DFT results

compound & symmetry & case & theory & remark & result & experiment \\
\hline
TiPtS$_{4}$ & #10 & - & PBE+D3(BJ) & - & heat of formation -0.86 eV/atom & - \\
Hg$_{3}$Zn$_{3}$SeTe$_{5}$ & #156 & - & PBE+D3 & doubtful: it includes the strain energy of another functional's geometry & heat of formation -0.23 eV/atom & - \\
AgCuIn & Cm & +3% biaxial strain in the (001) plane & DFT (PBEsol) & doubtful & energy relative to the unstrained structure 4.488 meV atom⁻¹ & - \\
WSe2 & - & sheet & HSE06@PBE & - & E$_{vac}$ − E$_{CBM}$ 3.19 eV & - \\
In$_{6}$P$_{2}$As$_{3}$Sb & #156 & +2% biaxial strain in the (0001) plane & DFT (r2SCAN) & - & atomic volume 23.6 Å3/atom & - \\
GaIn$_{3}$N$_{4}$ & #215 & - & PET-OMat-S (machine-learned potential) & - & min. optical phonon freq. at Γ (imag. as negative) 118.8 cm-1 & - \\
rock-salt CrN & Fm-3m & - & AM05 & not the ground state; doubtful & atomic volume 8.2 Å3/atom & volume = 8.92 Å³/atom (diffraction) \\
CdZn$_{5}$S$_{5}$Se & #156 & +0.8% biaxial strain in the (10-10) plane & Stillinger-Weber (force field) & - & atomic volume 21.3 Å3/atom & - \\